DFT results

Compound & Symmetry & Method & Remark & Result & measured \\
\hline
ordered Cd$_{0.8}$Zn$_{0.2}$Te & I$\bar{4}$ & HSE06 & - & computed E$_{gap}$ 1.69 eV & Cd0.8Zn0.2Te (alloy, F-43m): optical gap = 1.57 eV (300 K, transmission cut-on energy, optical transmission) \\
Al1 C3 Ho3(210) & Pmma & r2SCAN & - & surface energy σ 1.14 J/m^2 & - \\
O7 P2 Pd2 & C2/c & r2SCAN & - & bulk modulus B 62 GPa & - \\
Gd2 Hg1 Ir1(331) & Fm$\bar{3}$m & r²SCAN+rVV10 & - & surface energy σ 1.17 J/m^2 & - \\
Hf3 Se1(112) & Cmcm & r2SCAN & - & surface energy σ 1.62 J/m^2 & - \\
MgPtO3 & R3c & r2SCAN & - & magnetic moment per atom 0.00 μ_B/atom & - \\
Ge1 Sc3 Se2 & Immm & r2SCAN & - & magnetic moment per atom 0.00 μ_B/atom & - \\
C1 Li1 N1 S1(011) & Pnma & r²SCAN+rVV10 & - & VBM depth below vacuum 6.27 eV & - \\
As1 Ca4 O1 Sb1 & I4mm & r²SCAN+rVV10 & - & heat of formation -1.93 eV/atom & - \\
GeTe3 & P3m1 & rev-vdW-DF2 & - & ρ$_{calc}$ 6.30 g cm⁻³; decomposition energy ΔE$_{d}$ (compound minus competing phases) 37 meV/atom; Fermi-level density of states 0.11 per eV per atom & - \\
Co2 Pd3 & R$\bar{3}$m & r2SCAN & - & volume per atom 13.5 Å³/atom & - \\
permingeatite (Cu$_{3}$SbSe$_{4}$) & - & r2SCAN & - & bulk modulus B 65 GPa & - \\
ZnGa2SiAs4 & I-42m & r2SCAN & - & volume per atom 22.1 Å³/atom & - \\
Cr1 O5 Ti2 & P$\bar{1}$ & PBEsol+DMFT at 600 K, paramagnetic & - & highest DMFT-calculated instantaneous local moment along the quantization axis 3.05 μB; maximum single-axis long-lived local moment of the paramagnetic phase from DMFT 2.91 μB; E$_{g}$ (DMFT, paramagnetic) 1.15 eV & - \\
Nb3Co2Si & Fd-3m & r2SCAN & - & maximum local magnetic moment 1.22 μB; saturation magnetisation μ_0M_s 0.32 T; abs((N_↑ − N_↓)/(N_↑ + N_↓)) at E$_{F}$ 22 %; energy of the lowest non-ferromagnetic order relative to the ferromagnetic state 10 meV per magnetic atom & - \\
Ga2 S1 Si1 & P$\bar{3}$m1 & r²SCAN+rVV10 & - & volume per atom 21.2 Å³/atom & - \\
Ga2 Mg2 Te5 & P$\bar{3}$m1 & HSE06 & - & computed E$_{gap}$ 0.69 eV & - \\
Au1 N1 Sr2(011) & Cmcm & r2SCAN & - & surface energy σ 0.61 J/m^2 & - \\
Ga2 O7 Si2 & C2/m & r2SCAN & - & heat of formation -2.54 eV/atom & - \\
rutile OsO$_{2}$ & - & r2SCAN & - & shear modulus μ 109 GPa; Young's modulus of elasticity 292 GPa & - \\
Fe3 Mn13 & Amm2 & r2SCAN & - & magnetic moment per atom 0.36 μ_B/atom & - \\
Nb1 P1 & I4$_{1}$md & r2SCAN & - & energy released on O$_{2}$ uptake 6.66 eV per molecule; relative mass taken up as O$_{2}$ in the first step 64.6 % & - \\
Li3 Ni1 O3 & Pnnm & r²SCAN+U & the magnetic order is undecided & maximum local magnetic moment 0.92 μB; saturation magnetisation μ_0M_s 0.17 T; energy of the lowest non-ferromagnetic order relative to the ferromagnetic state -1 meV per magnetic atom & - \\
Ba2 La1 O6 Sb1 & R$\bar{3}$ & HSE06 & - & heat of formation -2.67 eV/atom & - \\
C3 Nb2 Zr1 & Immm & r2SCAN & - & magnetic moment per atom 0.00 μ_B/atom & - \\
wolframite-type MgWO4 & P2/c & r2SCAN & - & magnetic moment per atom 0.00 μ_B/atom & - \\
ThAsN & P21/m & r2SCAN & - & bulk modulus B 66 GPa & - \\
N1 Ti2 Zn1 & Cmcm & r2SCAN & - & volume per atom 12.6 Å³/atom & - \\
perovskite NaMgF$_{3}$ & Pnma & r2SCAN & - & volume per atom 11.1 Å³/atom & volume = 11.29 Å³/atom (300 K, diffraction) \\
Fe1 Rh3 Y2(10$\bar{1}$1) & P6$_{3}$/mmc & r2SCAN & - & surface energy σ 1.69 J/m^2 & - \\
hexagonal delafossite YCuO$_{2}$(10$\bar{1}$0) & - & r2SCAN & - & VBM depth below vacuum 4.85 eV & - \\
Al1 Sb1 Te1 Zn1 & R3m & r²SCAN+rVV10 & - & computed E$_{gap}$ 1.52 eV & - \\